Simulation summary

TPSS gives ReS2Se2V (P3m1) (in the TaReS2Se2 lattice) a magnetic moment of 0.15 μB/atom.
PBEsol predicts that Al3Ga4InSb8 (R3m) (at 1 GPa) has a dilatation ΔV/V of -1.861 %.
PBE+SOC gives ordered CdSe0.5Te0.5 (P-4m2) (remark: without LO-TO splitting) a highest optical phonon frequency at Γ of 167 cm⁻¹.
r²SCAN predicts that Ge2Lu (Cmmm) ((100)-plane biaxial strain: +2%) has a volume of 20.6 Å³/atom.
EAM (force field) predicts that Al11Ti3W2 (P4mm) has a frequency of the lowest Γ-point optical mode (negative values denote imaginary frequencies) of 46.02 cm⁻¹.
revPBE+D3(BJ) gives In4SeS3 (P3m1) an E_form of -0.59 eV per atom.
r²SCAN predicts that Al3As2P (P3m1) ((0001)-plane biaxial strain: +1.2%) has a theoretical band gap of 1.78 eV.
AM05 gives CaO6Ru2Sr (Amm2) (ε = +1.6% along [001], all other strain components zero) (remark: doubtful) a maximum spin magnetic moment on a single atom of 0.000 μB.
LDA predicts that Ga4N3As (Cm) has a volume of 13.6 Å³/atom.
PBE0 predicts that Ga4TeSeS2 (P3m1) has a theoretical minimum direct energy gap of 1.762 eV.
MS2 predicts that BiN4Sc2Ta (P-6m2) (remark: doubtful: it includes the strain energy of another functional's geometry) has an E_form of -1.07 eV per atom.
PBE+D3(BJ) predicts that PtMoS4 (P-6m2) has a volume of 17.9 Å³/atom.
PBEsol predicts that O2SSrZr (P4/mmm) (remark: without LO-TO splitting) has a highest optical phonon frequency at Γ of 454 cm⁻¹.
HSE06 gives a sheet of GeSb2S4 (remark: doubtful: the step to a band edge, which was taken from another method's bands, may not hold here) a theoretical band gap of 0.35 eV.
r²SCAN gives Hf2O5Se2Y2 (I4/mmm) (at 4 GPa) a me* of 0.51 m_0.
optB86b-vdW predicts that Al2NiTa (I-4m2) (-4.5% uniaxial strain parallel to [001]) has a theoretical band gap of 0.00 eV.
HSE06 predicts that B3 aluminum monophosphide has a theoretical band gap of 2.28 eV. As measured, it has a band gap of 2.43 eV (zinc blende, 298 K).
PET-MAD-S 1.6 (machine-learned potential) predicts that Al2AsSb (P3m1) has an E_form of -0.39 eV per atom.
PBEsol gives ordered ZnS0.5Se0.5 (P-4m2) a ρ of 4.839 g/cc, a nearest-neighbor distance averaged over all atoms of 2.359 Å, a cell length a of 3.886 Å, a c-axis length of 5.494 Å and a mean bond length between the Zn site and its 4 nearest neighbours of 2.380 Å.
PBE gives AlLaRu (Imma) ((001)-plane biaxial strain: +0.75%) a largest La–ligand distance in the first coordination shell of 2.791 Å and an out-of-plane strain normal to (001) of -0.744 %.
PBE gives Bi2In2Pt (C2/c) ((001)-plane biaxial strain: +3.6%) a strain energy per atom of 13.80 meV per atom and a mean in-plane stress (negative in compression) of 1.627 GPa.
PET-OMAD-S (machine-learned potential) predicts that ordered Ge0.75Sn0.25 (Cm) has a volume of 25.6 Å³/atom.
HSE06@PBE predicts that KAgH2O2 (Pma2) has a theoretical band gap of 2.75 eV.
PET-OMat-S (machine-learned potential) predicts that Mn2GeMoO7 (Cm) has a frequency of the lowest Γ-point optical mode (negative values denote imaginary frequencies) of 90.87 cm⁻¹.
r²SCAN gives Hf2N2S (P63/mmc) a C13 of 103.3 GPa, a C33 of 286.8 GPa, a C44 of 80.54 GPa, a Poisson's ratio νH in the Hill approximation of 0.309, a longitudinal sound speed in the polycrystalline material of 5.404 km/s and a polycrystalline transverse sound velocity of 2.841 km/s.
PBEsol predicts that a freestanding sheet of AsNiS3 (in the NiPS3 lattice) has a DOS within ~0.2 eV of EF of 0.708 states/eV per atom, a spin polarization P close to the Fermi level of 25.80 % and a maximum spin magnetic moment on a single atom of 0.414 μB.
PET-MAD-S 1.6 (machine-learned potential) gives ordered Cd0.5Hg0.5S (R3m) (-0.5% uniaxial strain parallel to [11-20]) (remark: without LO-TO splitting) a highest optical phonon frequency at Γ of 290 cm⁻¹.
HSE06@PBE gives ordered Ga0.75Al0.25N (P-43m) ((110)-plane biaxial strain: +1%) a theoretical minimum direct energy gap of 3.650 eV. Experiment gives Ga0.75Al0.25N (alloy, P63mc) a band gap of 3.95 eV (film, 106 nm, 300 K, spectroscopic ellipsometry).
r²SCAN gives barium aluminum tantalate (Ba2AlTaO6) (P4/mmm) (in the Sr2AlTaO6 lattice) (remark: doubtful) a hole effective mass (harmonic mean over directions) of 1.428 m_0.
MACE-MPA-0 (machine-learned potential) predicts that NiPtSi2Ta2 (P21/m) has an E_form of -0.72 eV per atom.
PBE predicts that Na4B2O5 (C2/c) (+1% biaxial strain in the (100) plane) has a frequency of the lowest Γ-point optical mode (negative values denote imaginary frequencies) of 74.99 cm⁻¹, an average ε∞ of 2.429 and an isotropically averaged refractive index n(λ → ∞) of 1.559.
PBE predicts that AlBP2 (C2/m) has an E_form of -0.03 eV per atom.